SnSi8C (R3m) / r²SCAN / lattice constant a: 3.789 Å / lattice constant c: 46.89 Å / density: 3.038 g/cm³ / mean distance to the nearest neighbour: 2.249 Å
Ru3PtNiAl5 (P4mm) / r²SCAN / lattice constant a: 3.004 Å / lattice constant c: 14.60 Å / density: 8.724 g/cm³ / mean distance to the nearest neighbour: 2.553 Å / shortest distance from Pt to its first shell of neighbours: 2.663 Å / longest distance from Pt to its first shell of neighbours: 3.004 Å
spinel GeFe2O4 / r²SCAN / lattice constant a: 8.386 Å / density: 5.593 g/cm³ / mean distance to the nearest neighbour: 1.877 Å / shortest distance from Fe to its first shell of neighbours: 2.116 Å / longest distance from Fe to its first shell of neighbours: 2.116 Å [experimental value: a = 8.409 Å (spinel, natural brunogeierite), density = 5.55 g/cm³ (spinel)]
Hf3Ge2 (P4/mbm), at 2.5 GPa / r²SCAN / lattice constant a: 7.082 Å / lattice constant c: 3.674 Å / density: 12.27 g/cm³ / mean distance to the nearest neighbour: 2.685 Å / shortest distance from Ge to its first shell of neighbours: 2.612 Å / longest distance from Ge to its first shell of neighbours: 2.826 Å [experimental value: Hf3Ge2 (U3Si2 type, P4/mbm) at ambient pressure: a = 7.06, c = 3.72 Å]
MgSc3Pt2 (P4/mmm) / r²SCAN / lattice constant a: 3.395 Å / lattice constant c: 10.03 Å / density: 7.889 g/cm³ / mean distance to the nearest neighbour: 2.878 Å
Cs2CrClBr5 (I4mm) / r²SCAN / lattice constant a: 7.224 Å / lattice constant c: 11.47 Å / density: 4.176 g/cm³ / mean distance to the nearest neighbour: 2.715 Å / shortest distance from Cr to its first shell of neighbours: 2.335 Å / longest distance from Cr to its first shell of neighbours: 2.526 Å
cubic Laves phase TaCr2 / r²SCAN / lattice constant a: 6.894 Å / density: 11.55 g/cm³ / mean distance to the nearest neighbour: 2.577 Å [experimental value: a = 6.985 Å; TaCr2 (phase not stated): density = 11.23 g/cm³ (X-ray density)]
epsilon-Ti2N (P42/mnm) / r²SCAN / lattice constant a: 4.943 Å / lattice constant c: 3.027 Å / density: 4.927 g/cm³ / mean distance to the nearest neighbour: 2.075 Å / shortest distance from Ti to its first shell of neighbours: 2.075 Å / longest distance from Ti to its first shell of neighbours: 2.076 Å [experimental value: a = 4.94, c = 3.03 Å (ε, tetragonal), density = 4.913 g/cm³ (X-ray density)]
CdGa2O4 spinel, at 4 GPa / HSE06 / lattice constant a: 8.573 Å / density: 6.660 g/cm³ / mean distance to the nearest neighbour: 2.018 Å / mean distance from the Ga site to its 6 nearest neighbours: 2.001 Å [experimental value: CdGa2O4 (Fd-3m) at ambient pressure: a = 8.59 Å (powder, diffraction); CdGa2O4 (spinel, Fd-3m) at ambient pressure: density = 6.62 g/cm³ (X-ray density)]
CoGaB2O6 (R-3), no spin / PBEsol / lattice constant a: 4.517 Å / lattice constant c: 13.90 Å / density: 4.998 g/cm³ / mean distance to the nearest neighbour: 1.495 Å
Hg2Pb2SnSe5 (I4/mmm), at 4 GPa / r²SCAN / lattice constant a: 4.150 Å / lattice constant c: 29.10 Å / density: 8.808 g/cm³ / mean distance to the nearest neighbour: 2.873 Å / mean distance from the Hg site to its 6 nearest neighbours: 2.915 Å
GeC (P3m1), at 20 GPa / r²SCAN / lattice constant a: 3.135 Å / lattice constant c: 12.84 Å / density: 6.431 g/cm³ / mean distance to the nearest neighbour: 1.921 Å / shortest distance from Ge to its first shell of neighbours: 1.920 Å / longest distance from Ge to its first shell of neighbours: 1.929 Å
C10H10Cl2HgN6O2 (P-1) / r²SCAN+D3(BJ) / lattice constant a: 3.765 Å / lattice constant b: 6.337 Å / lattice constant c: 14.58 Å / density: 2.546 g/cm³ / mean distance to the nearest neighbour: 1.272 Å / shortest distance from H to its first shell of neighbours: 1.010 Å [experimental value: a = 3.845, b = 6.417, c = 14.854 Å (single crystal, 298 K, single-crystal X-ray diffraction, on the paper's own axes)]
NpFe2 (Fd-3m) / PBEsol / lattice constant a: 6.801 Å / density: 14.73 g/cm³ / mean distance to the nearest neighbour: 2.543 Å [experimental value: a = 7.144 Å (Laves phase, polycrystal)]
In4BNP4 (R3m) / r²SCAN / lattice constant a: 3.862 Å / lattice constant c: 48.18 Å / density: 4.867 g/cm³ / mean distance to the nearest neighbour: 2.270 Å / shortest distance from B to its first shell of neighbours: 1.940 Å / longest distance from B to its first shell of neighbours: 1.940 Å
Nb4W2Mo3 (P-3m1), +1% biaxial strain in the (0001) plane / r²SCAN / lattice constant a: 4.588 Å / lattice constant c: 8.293 Å / density: 11.28 g/cm³ / mean distance to the nearest neighbour: 2.725 Å / shortest distance from W to its first shell of neighbours: 2.675 Å / longest distance from W to its first shell of neighbours: 2.821 Å
alpha-Fe2O3 (R-3c) / r²SCAN / lattice constant a: 5.093 Å / lattice constant c: 13.77 Å / density: 5.143 g/cm³ / mean distance to the nearest neighbour: 1.966 Å [experimental value: a = 5.036, c = 13.749 Å (hematite (alpha, corundum structure)), density = 5.3 g/cm³ (haematite (α))]
KLuO2 (P63/mmc), at 20 GPa / HSE06 / lattice constant a: 3.242 Å / lattice constant c: 11.65 Å / density: 7.709 g/cm³ / mean distance to the nearest neighbour: 2.288 Å / shortest distance from K to its first shell of neighbours: 2.577 Å / longest distance from K to its first shell of neighbours: 2.577 Å
Hf3NbCN3 (Amm2), -1% biaxial strain in the (001) plane / r²SCAN / lattice constant a: 3.167 Å / lattice constant b: 6.347 Å / lattice constant c: 9.099 Å / density: 12.39 g/cm³ / mean distance to the nearest neighbour: 2.221 Å / shortest distance from C to its first shell of neighbours: 2.200 Å
GaB4AsSb4 (Cm) / r²SCAN / lattice constant a: 12.47 Å / lattice constant b: 3.758 Å / lattice constant c: 9.290 Å / density: 5.897 g/cm³ / mean distance to the nearest neighbour: 2.247 Å / β of the conventional cell: 119.2 °
Ba3In2O6 (I4/mmm), -0.8% biaxial strain in the (001) plane / r²SCAN / lattice constant a: 4.173 Å / lattice constant c: 21.79 Å / density: 6.456 g/cm³ / mean distance to the nearest neighbour: 2.253 Å / shortest distance from O to its first shell of neighbours: 2.091 Å / longest distance from O to its first shell of neighbours: 2.127 Å [experimental value: unstrained Ba3In2O6 (I4/mmm): a = 4.187, c = 21.704 Å (diffraction)]
Sc6AlN7 (I4/mmm) / r²SCAN / lattice constant a: 3.162 Å / lattice constant c: 31.04 Å / density: 4.224 g/cm³ / mean distance to the nearest neighbour: 2.167 Å
Si3GeC4 (Amm2), at 12 GPa / HSE06 / lattice constant a: 3.064 Å / lattice constant b: 7.351 Å / lattice constant c: 7.493 Å / density: 4.032 g/cm³ / mean distance to the nearest neighbour: 1.843 Å / shortest distance from C to its first shell of neighbours: 1.832 Å
PdNiGe2 (P21/m), at 6 GPa / r²SCAN / lattice constant a: 5.488 Å / lattice constant b: 3.469 Å / lattice constant c: 5.966 Å / density: 9.077 g/cm³ / mean distance to the nearest neighbour: 2.370 Å / shortest distance from Pd to its first shell of neighbours: 2.476 Å
ZrTi6C2N5 (Cm), -3% uniaxial strain along [010] / r²SCAN / lattice constant a: 9.746 Å / lattice constant b: 4.186 Å / lattice constant c: 6.907 Å / density: 5.627 g/cm³ / mean distance to the nearest neighbour: 2.091 Å / shortest distance from Ti to its first shell of neighbours: 2.074 Å
YTaN2O (Fmmm) / PBEsol / lattice constant a: 7.661 Å / lattice constant b: 7.741 Å / lattice constant c: 8.154 Å / density: 8.623 g/cm³ / mean distance to the nearest neighbour: 2.099 Å / shortest distance from Ta to another atom: 2.024 Å
C20H12N4S4 (C2/c) / r²SCAN+D3(BJ) / lattice constant a: 11.67 Å / lattice constant b: 8.518 Å / density: 1.662 g/cm³ / mean distance to the nearest neighbour: 1.253 Å / β of the conventional cell: 104.8 ° [experimental value: a = 11.796, b = 8.562, c = 18.814 Å (single crystal, 293 K, single-crystal X-ray diffraction, on the paper's own axes)]
Pb7SiC4 (P3m1), at 8 GPa / r²SCAN+rVV10 / lattice constant a: 3.459 Å / lattice constant c: 24.28 Å / density: 10.07 g/cm³ / mean distance to the nearest neighbour: 2.136 Å / shortest distance from C to its first shell of neighbours: 1.317 Å / longest distance from C to its first shell of neighbours: 2.242 Å
CuMnO2 (P-1), +1% uniaxial strain along [100] / HSE06 / lattice constant a: 2.908 Å / lattice constant b: 3.173 Å / lattice constant c: 5.878 Å / density: 5.333 g/cm³ / mean distance to the nearest neighbour: 1.863 Å / shortest distance from Mn to its first shell of neighbours: 1.923 Å [experimental value: CuMnO2 (triclinic distorted delafossite, C-1 setting, P-1): a = 5.575, b = 2.88, c = 5.893 Å (2 K, neutron powder diffraction, on the paper's own axes); unstrained CuMnO2 (crednerite, C2/m): density = 5.46 g/cm³ (calculated from X-ray cell)]
MgTaRh2 (Fm-3m) / r²SCAN / lattice constant a: 6.250 Å / density: 11.18 g/cm³ / mean distance to the nearest neighbour: 2.707 Å
BaLa5S8 (I-4) / r²SCAN / lattice constant a: 8.878 Å / lattice constant c: 8.815 Å / density: 5.202 g/cm³ / mean distance to the nearest neighbour: 2.939 Å
FePS (P21/c) / r²SCAN / lattice constant a: 5.499 Å / lattice constant b: 5.489 Å / lattice constant c: 5.543 Å / density: 5.058 g/cm³ / mean distance to the nearest neighbour: 2.192 Å / β of the conventional cell: 111.1 ° [experimental value: density = 4.84 g/cm³ (arsenopyrite type, 298 K, X-ray density)]